OFR2 gives IrNi2InB in P4/mmm a volume of 12.6 Å³ per atom. LDA predicts that Al$_{2}$PAs in P3m1 (uniaxially strained by +1.5% along [0001]) has a volume of 21.4 Å³ per atom. MACE-MPA-0 (machine-learned potential) gives ZnPtO$_{3}$ in R3c a volume of 11.0 Å³ per atom. HSE06 predicts that CaCu2Si in P63/mmc has a volume of 18.2 Å³ per atom. HSE06+D3(BJ) predicts that Bi$_{3}$S$_{3}$Te$_{2}$ in I4/mmm has a volume of 25.2 Å³ per atom. r2SCAN gives BaYAgTe3 in Cmcm a volume of 32.8 Å³ per atom. In the lab, it shows a volume of 31.42 Å³/atom (diffraction). HSE06 predicts that NaAlSeS in C2 has a volume of 24.4 Å³ per atom. HSE06 gives Ag$_{2}$In$_{2}$Sb in P$\bar{3}$m1 a volume of 24.6 Å³ per atom.